Computed values

## Li2YBiTe4 (space group P2/m, No. 10)
mBJ results
calculated smallest direct gap: 1.838 eV

## Hg4BeSeTe4 (space group R3m, No. 160)
DFT-r2SCAN results
density: 7.342 g/cm³
mean distance to the nearest neighbour: 2.672 Å
lattice constant a: 4.462 Å
lattice constant c: 55.12 Å
mean distance from the Be site to its 4 nearest neighbours: 2.601 Å

## MoNiGa (space group I4mm, No. 107)
optPBE-vdW results
resistivity times mean free path, ρλ (in the basal plane): 8.643 10⁻¹⁶ Ω m²
resistivity times mean free path, ρλ (along c): 12.87 10⁻¹⁶ Ω m²

## MgCu2Sn (space group Fm-3m, No. 225)
PET-OMAD-S (machine-learned potential) results
remark: without LO-TO splitting
top optical phonon: 235 cm⁻¹

## Ti2N2O (space group I4/mmm)
PET-OMAD-S (machine-learned potential) results
volume: 13.9 Å³ per atom

## SrRh2Ge2 (space group I4/mmm, No. 139)
optPBE-vdW results
volume: 19.6 Å³ per atom

## Be2SnGeP2As2 (space group C2)
DFT-HSE06 results
calculated band gap: 1.33 eV

## Co2SnPb3 (space group Fmm2, No. 42)
DFT (LDA) results
density of states within about 0.4 eV of the Fermi level: 0.755 states/eV per atom
shear modulus (Hill average): 44.81 GPa
Young's modulus (Hill average): 117.2 GPa
highest zone-centre vibration of the computed cell: 182.9 cm⁻¹
Poisson's ratio (Hill average): 0.307
longitudinal speed of sound in a polycrystal: 3.569 km/s

## SrBaCu2As2 (space group P-3m1, No. 164)
BEEF-vdW results
calculated band gap: 0.00 eV

## hexagonal ZrO
BLYP results
volume: 13.6 Å³ per atom
experimental value: ZrO (Fm-3m): volume 12.33 Å³/atom (diffraction)

## Sr2CuO3 (space group Immm, No. 71)
MS1 results
volume: 14.8 Å³ per atom
experimental value: volume 14.54 Å³/atom (diffraction)

## MoSn2 (space group I4/mcm, No. 140)
PET-OMAD-S (machine-learned potential) results
elastic constant C44: 58.15 GPa
Poisson's ratio (Hill average): 0.267
longitudinal speed of sound in a polycrystal: 4.890 km/s
transverse speed of sound in a polycrystal: 2.759 km/s
elastic Debye temperature: 335.1 K

## CsRbGeF4Br2 (space group I-4m2, No. 119)
DFT-r2SCAN results
mean electron mass: 0.63 electron masses

## Mg3ZnO4 (space group P-6m2, No. 187)
PET-OMat-S (machine-learned potential) results
volume: 11.5 Å³ per atom

## NiSc (space group Cmcm, No. 63)
DFT-HSE06 results
volume: 16.3 Å³ per atom
experimental value: NiSc (Pm-3m): volume 15.94 Å³/atom (diffraction)

## IrN2 (space group P21/c), +1.5% uniaxial strain along [100], other dimensions held
DFT-r2SCAN results
lowest optical phonon at the zone centre (negative if imaginary): 172.6 cm⁻¹

## YNbSe4 (space group C2/c, No. 15), (010) in-plane biaxial strain of +2%, no out-of-plane cell relaxation
PET-MAD-S 1.6 (machine-learned potential) results
remark: without LO-TO splitting
top optical phonon: 281 cm⁻¹

## β-MgAgSb (space group P4/nmm, No. 129), (100) in-plane biaxial strain of +2.25%, no out-of-plane cell relaxation
SCAN results
density of states within about 0.2 eV of the Fermi level: 0.128 states/eV per atom
energy relative to the unstrained cell: 9.647 meV/atom
mean in-plane stress, positive in tension: 3.059 GPa

## c-TiS2, +2.25% [110]/[001] shear strain
PET-OMat-S (machine-learned potential) results
lowest optical phonon at the zone centre (negative if imaginary): -79.00 cm⁻¹

## Ca2AlF8 (space group C2/m, No. 12)
DFT-r2SCAN results
remark: without LO-TO splitting
top optical phonon: 617 cm⁻¹

## MgTe (space group F-43m), -3.6% uniaxial strain along [001], other dimensions held
DFT-PBEsol results
energy relative to the unstrained cell: 6.273 meV/atom
uniaxial stress, positive in tension: -1.683 GPa

## SrYAl4 (space group I-4m2)
DFT-r2SCAN results
calculated band gap: 0.00 eV

## In4Al2PAs5 (space group P3m1, No. 156)
DFT-PBEsol results
elastic constant C33: 126.1 GPa
elastic constant C44: 24.34 GPa
Poisson's ratio (Hill average): 0.293
Vickers hardness (empirical estimate): 4.515 GPa
longitudinal speed of sound in a polycrystal: 4.554 km/s
transverse speed of sound in a polycrystal: 2.465 km/s

## CrSi (space group P213, No. 198)
DFT-HSE06 results
volume: 11.7 Å³ per atom
experimental value: volume 12.33 Å³/atom (diffraction)